| Compound | Symmetry | System | expt. | Theory | Remark | Result |
|---|---|---|---|---|---|---|
| TaSe₄(210) surface | P4/mcc, No. 124 | - | - | DFT (r2SCAN) | - | vacuum work function 4.47 eV |
| Ni₃N(11-21) surface | P6₃22, No. 182 | - | - | RPBE | - | DFT-RPBE adsorption energy E_ads of O 0.06 eV; RPBE adsorption energy of CO -1.81 eV; RPBE-calculated ΔE_ads(O) − ΔE_ads(CO) 1.87 eV |
| BeIr₅Mg₂B₂ | P4/mbm, No. 127 | - | - | DFT (r2SCAN) | - | volume 12.2 A^3/atom |
| Li2Ba4Cd3P6 | Cmcm | (130) surface | - | DFT (r2SCAN) | perhaps lowered by a distortion | surface energy 0.63 J m-2 |
| Al₆Cu₃Co | P3m1, No. 156 | - | - | DFT (r2SCAN) | - | volume 14.2 A^3/atom |
| Sn₆SiO₈ | P2₁, No. 4 | - | Sn6SiO8 (P63mc): volume 18.77 Å³/atom (diffraction) | DFT (r2SCAN) | - | volume 19.0 A^3/atom |
| Pb₂OF₂ | P4₂/nmc, No. 137 | - | volume 19.02 Å³/atom (diffraction) | r2SCAN+rVV10 | - | volume 18.6 A^3/atom |
| Ga₄ZnAs₄S | R3m, No. 160 | - | - | DFT (r2SCAN) | - | E_form -0.54 eV per atom |
| Rh₂CrTe₄(20-1) surface | C2/m, No. 12 | - | - | DFT (r2SCAN) | - | vacuum work function 4.68 eV |
| Sn₂PdY(010) surface | Cmcm, No. 63 | - | - | RPBE | - | DFT-RPBE adsorption energy E_ads of C 3.598 eV; RPBE adsorption energy of CH₃ 1.21 eV; RPBE-calculated ΔE_ads(C) − ΔE_ads(CH₃) 2.39 eV |
| Ti₉C₂N₄ | P-3c1, No. 165 | - | - | DFT (PBEsol) | - | E_form -1.34 eV per atom |
| Ac2SnI2 | R-3m | - | - | DFT (r2SCAN) | - | volume 46.1 A^3/atom |
| S₂O₅F₂ | P-42₁c, No. 114 | - | volume 14.55 Å³/atom (diffraction) | r2SCAN+rVV10 | - | volume 13.9 A^3/atom |
| Ag3Sn2Ge3P6 | I-43m | interstitial N | - | a hydrogen-like model (on r2SCAN's band mass) | a hydrogen-like estimate | acceptor ionization energy 0.02 eV; distance of the deepest charge transition level from the closer band edge 0.02 eV |
| VSn₈Zn₇Cu₁₆S₃₂ | P1, No. 1 | - | - | DFT (r2SCAN) | - | volume 19.9 A^3/atom |
| NbSiSb | P4/nmm, No. 129 | - | - | DFT (r2SCAN) | - | E-modulus 257 GPa |
| Sr4Ti3O10 | I4/mmm | start: r²SCAN | - | G0W0 from r2SCAN | - | minimum direct band gap Eg (G0W0 on r2SCAN) 4.11 eV; G₀W₀/r²SCAN gap difference Eg(direct) − Eg(fundamental) 0.43 eV |
| G-phase Al₁₆Co₇Ti₆ | - | - | - | DFT (r2SCAN) | - | spin polarization of the current (negative for minority spin) -10 %; ωp,min over all directions 1.69 eV; largest plasma energy ħω_p along any direction 1.69 eV; ρ0λ 30.0 10⁻¹⁶ Ω m²; ρ0λ along the optimal transport axis 30.0 10⁻¹⁶ Ω m²; ρλ along the worst axis 30.0 10⁻¹⁶ Ω m² |
| NiTiP | Pnma, No. 62 | - | - | DFT (r2SCAN) | - | E_form -1.13 eV per atom |
| Sm6MoO12 | R-3 | - | - | hybrid DFT (HSE06) | 4f levels left out | computed smallest valence-to-conduction band separation at the same k-point 3.56 eV |
| ordered HgTe₀.₂₅S₀.₇₅(230) surface | Pmn2₁, No. 31 | - | - | r2SCAN+rVV10 | - | surface energy 0.26 J m-2 |
| Y₆CN₂(40-1) surface | C2/m, No. 12 | - | - | r2SCAN+rVV10 | - | surface energy 1.34 J m-2 |
| Al₃IrZr₂(01-12) surface | R-3m, No. 166 | - | - | DFT (r2SCAN) | - | surface energy 2.07 J m-2 |
| Sc6MnSb2 | P-62m | (11-21) surface | - | DFT (r2SCAN) | - | surface energy 1.22 J m-2 |